Calculated properties

1. Cd3HgSeSTe2 (P3m1): PBEsol V/N 30 Å³/atom
2. Mn3Co6Ga2Sn (P-3m1), -3.6% uniaxial strain along [0001]: CHGNet 0.3.0 (machine-learned potential) V/N 12 Å³/atom
3. SnSSe (P3̄m1): PBE+D3(BJ) (remark: doubtful) mean electronic dielectric constant ε∞ 10.32
4. In₂GaAl₂P₅ (Cm), +0.75% biaxial strain in the (100) plane: MACE-MPA-0 (machine-learned potential) ΔE vs. the undeformed cell 1.216 meV per atom, average in-plane stress (tensile positive) 1.123 GPa
5. AlInC₃N₆ (R3c), on the lattice of InGaC3N6: r²SCAN calculated minimum direct energy gap 2.774 eV
6. ordered In₀.₂₅Sc₀.₇₅N (P6̄m2), +2.25% shear strain between [11-20] and [0001]: GW (G₀W₀@PBE) calculated minimum direct energy gap 1.795 eV
7. TaSbO₅ (Cmcm), at 1.5 GPa: HSE06@PBE calculated E_gap 2.9 eV
8. ordered Sn₀.₂₅Si₀.₇₅ (P3m1), at 1.5 GPa: r²SCAN a-axis lattice constant 3.976 Å, unit-cell parameter c 26.71 Å, mass per unit volume 3.686 g/cm^3, ⟨dNN⟩ 2.419 Å
9. K2PtC2 (P-3m1), +4.5% biaxial strain in the (11-20) plane: PBEsol V/N 25 Å³/atom
10. B2 AuZn: r²SCAN compression modulus 136 GPa; vs experiment: bulk modulus 138.4 GPa (single crystal, from measured elastic constants)
11. W₂MoTaN₄ (P3m1), -3.6% uniaxial strain along [1-100], other dimensions held: PBEsol calculated E_gap 0.0 eV
12. HfMoCo₄ (F4̄3m): PBEsol V/N 12 Å³/atom
13. Hf₂ZrTi₂S₁₀, free-standing 2D crystal: revPBE ionization potential (IP) 6.0 eV
14. Cu₄BN₂Cl (P4/mmm): vdW-DF-cx ΔHf 0.1 eV atom⁻¹
15. cubic BaZrO₃ (Pm3̄m): GW (G₀W₀@PBE) calculated E_gap 4.7 eV; vs experiment: band gap 5.0 eV (perovskite, powder, optical spectroscopy)
16. SnTe (P6₃/mmc): r²SCAN calculated minimum direct energy gap 0.547 eV; vs experiment: SnTe (Fm-3m): band gap 0.18 eV